DFT results

crystal; symmetry; system; functional; calculated band gap [eV]; experimental value
aluminum antimonide (AlSb); P42/mnm, No. 136; (001) facet, 10.9 Å film; DFT-HSE06; 1.2; bulk AlSb (F-43m): band gap 1.63 eV (300 K)
ScSiY; I4/mmm, No. 139; -; DFT-HSE06; 0.0; -
Sc3SiSe2; C2/c; (010) surface, 5.7 Å film; DFT-HSE06; 0.0; -
uranium dodecaboride (UB12); Fm-3m, No. 225; -; MS-PBEl; 0.0; band gap 0 eV (cubic UB12 type, a metal, no gap)
Br2Cl4K2Mo; C2/m, No. 12; -; optPBE-vdW; 0.0; -
Li2TlAsI6; R-3; (10-10) surface, 8.3 Å film; DFT-r2SCAN; 1.6; -
As2PdZr; -; (100) slab, about 8 Å thick (on the ordered crystal's own axes); MGGAC; 0.0; -
BaSr2Cu; R-3m; (11-20) surface, 10.9 Å film; DFT-HSE06; 0.0; -
BaMgY2O5; Immm; (100) surface, 3.8 Å film; HSE12; 4.1; -
GeRhTa (010); Pnma, No. 62; 5.7 Å film; TASK; 0.0; -
Ni2PPd (001); Cmcm, No. 63; 6.5 Å film; DFT-HSE06; 0.0; -
Rh3Ta2 (010); Fdd2, No. 43; 9.8 Å film; HSE12s; 0.0; -
CuNi4Sn (110); C2/m, No. 12; 13.0 Å film; DFT-r2SCAN; 0.0; -
Pd2Pt3Te; C2/m, No. 12; -; DFT-HSE06; 0.0; -
ordered PbSe0.75Te0.25 (100); Imm2, No. 44; 9.3 Å film; HISS+SOC; 0.4; -
AuInNi2; Fm-3m, No. 225; -; TPSS; 0.0; -
perovskite yttrium scandate (001); -; 5.4 Å film; TM; 3.1; YScO3 (amorphous): band gap 6.0 eV (film)
AlHSiSr (11-20); P3m1, No. 156; 8.4 Å film; HLE17; 1.1; bulk AlHSiSr (P3m1): band gap 0.63 eV (powder, optical absorption)
MgCdSSe; Cm; -; DFT-HSE06; 2.5; -
chromium tetraphosphide (CrP4); C2/c, No. 15; -; PBEsol+DMFT; 0.0; -
B2Ir2Y; Fddd, No. 70; -; DFT-r2SCAN; 0.0; -
F4O4UW; -; ultrathin sheet; DFT-HSE06; 2.0; -
Ba3Ge4; Immm; (010) surface, 12.4 Å film; DFT-HSE06; 0.0; -
Ca2MoO5; I4mm, No. 107; -; DFT-HSE06; 4.7; -